First-principles data

* ZrSiGe2 (P3m1, no. 156): PBE volume 25 A^3/atom
* 6H-SiC (P6_3mc, no. 186), (0001)-plane biaxial strain: +4.5%: GFN1-xTB (tight binding) volume 12 A^3/atom; vs expt.: unstrained SiC (6-layer polytype, P63mc): volume = 10.36 Å³/atom (diffraction)
* Ti4C3 (R3m, no. 160), uniaxial strain ∥ [0001]: +1%: MEAM (force field) (remark: doubtful: it relaxed to a cell whose proportions differ from the given one's by over 8%) volume 12 A^3/atom
* VSiC2 (P6_3mc, no. 186), uniaxial strain ∥ [1-100]: -2.25%: PBEsol volume 11 A^3/atom